MnNiCl2I2 (Cm), +2.4% uniaxial strain along [001]; rev-vdW-DF2; a-axis length: 12.50 Å; unit-cell parameter b: 3.779 Å; lattice constant c: 6.710 Å; volumetric mass density: 4.663 g cm⁻³; mean nearest-neighbour distance: 2.574 Å; shortest Mn nearest-neighbour distance: 2.526 Å
intermetallic ZnPb3 (Fm-3m); DFT (LDA); volume: 26.3 Å^3/atom
low quartz (SiO2), [1-100] axis strained uniaxially by +1%; rigid-ion Morse (force field); volume: 12.8 Å^3/atom [lab value: unstrained SiO2 (P3221): volume = 12.57 Å³/atom (diffraction)]
strontium manganese oxide (Sr2Mn2O5) (Pbam); PBE+U; volume: 13.3 Å^3/atom [lab value: volume = 12.58 Å³/atom (diffraction)]